We ran PBE+D3(BJ) on a 2D form of W₂S₃Se [Cm, no. 8] (3 layers) (remark: doubtful) and found that its ionisation energy is 4.43 eV.

We ran PBE on the chalcopyrite ZnSnP₂(1 1 0) surface (6.0 Å film) and found that its ionisation energy is 5.14 eV. In the lab, ZnSnP2 (I-42d) shows an ionisation energy of 5.2 eV.

When a 2D form of Pt₄SeS₇ is calculated with PBE (remark: doubtful), the ionisation energy is 6.32 eV.

We ran HSE06@PBE on the t-HfO₂(1 0 0) surface (19.5 Å film) and found that its ionisation energy is 6.69 eV.

When the CdHgZn₂S₄(11-20) surface [P3m1, no. 156] (9.8 Å film) is calculated with HSE06@PBE, the ionisation energy is 6.46 eV.

When a thin film exposing the (110) face of AlAs (about 10 Å thick, with Sb for the outermost As) is calculated with PBE, the ionisation energy is 4.74 eV.

We ran PBE0@PBE on the Zn₂STe(11-20) surface [R3m, no. 160] (4.0 Å film) and found that its ionisation energy is 6.75 eV.

We ran PBEsol on the NaH(0 0 1) surface [Fm-3m, no. 225] (12.0 Å film) and found that its ionisation energy is 4.14 eV.

We ran LDA on the Al₃PAs₂(1 0 0) surface [I-4m2, no. 119] (5.9 Å film) and found that its ionisation energy is 5.60 eV.

When the (11-20) surface of ferroelectric LiTaO3 [R3c] (10.3 Å film) is calculated with HSE06@PBE, the ionisation energy is 8.01 eV.

We ran PBEsol on the Ga₂NAs(11-20) surface [P3m1, no. 156] (3.6 Å film) and found that its ionisation energy is 5.32 eV.

We ran HSE06@PBE on the (100) surface of GaAl4As5 [Imm2] (6.0 Å film) and found that its ionisation energy is 5.68 eV.

We ran HSE06@PBE on a 2D form of InTe [R3m, no. 160] (2 layers) and found that its ionisation energy is 5.24 eV.

We ran HSE06 on a 2D form of Hf₂TiS₆ [C2/m, no. 12] (2 layers) and found that its ionisation energy is 6.69 eV.

We ran MS2 on a 2D form of beta-GaSe (3 layers) and found that its ionisation energy is 5.53 eV. In the lab, GaSe (P-6m2) shows an ionisation energy of 5.4 eV (ultraviolet photoemission in ultrahigh vacuum).

We ran rev-vdW-DF2 on a neutral Se monovacancy (site 4 of 4) in a sheet of GeSb₂Se₄ (28-atom cell) (remark: doubtful) and found that its ionisation energy is 4.95 eV.

When the (010) surface of Mg2Hg2ZnTe5 [Cm] (9.0 Å film) is calculated with PBEsol, the ionisation energy is 5.35 eV.

When the β-Li₃Sb(1 1 0) surface (9.2 Å film) is calculated with PBE, the ionisation energy is 3.74 eV. As measured, Li3Sb (α, Na3As type, P63/mmc) has an ionisation energy of 3.9 eV (photoemissive threshold).

When the 3C-SiC(1 1 0) surface (9.3 Å film, hydrogen-capped) is calculated with vdW-DF, the ionisation energy is 5.39 eV.

We ran revPBE on a 2D form of HfTiN₂Cl₂ [P2₁/m, no. 11] (2 layers) and found that its ionisation energy is 6.32 eV.

We ran PBE+D3(BJ) on a 2D form of MoSTe [Cm, no. 8] (1 layer) and found that its ionisation energy is 5.10 eV.

When a 2D form of Ga₂TeSe [R3m, no. 160] (1 layer) is calculated with r2SCAN+D4 (remark: doubtful), the ionisation energy is 5.31 eV.

When the Al₂PSb(11-20) surface [P3m1, no. 156] (6.1 Å film) is calculated with PBEsol, the ionisation energy is 5.09 eV.

When the MgZnSe₂(11-20) surface [R3m, no. 160] (6.1 Å film) is calculated with HSE06@PBE, the ionisation energy is 6.47 eV.